We ran GGA-PBEsol on CInNb2 MAX phase [#194] and found that its density is 8.422 g/cm³, its mean distance to the nearest neighbour is 2.380 Å, its lattice constant a is 3.154 Å, its lattice constant c is 14.31 Å and its mean distance from the Nb site to its 3 nearest neighbours is 2.171 Å. In the lab, it shows a density of 8.3 g/cm³ (theoretical density from lattice parameters) and a = 3.169, c = 14.352 Å (293 K, powder XRD).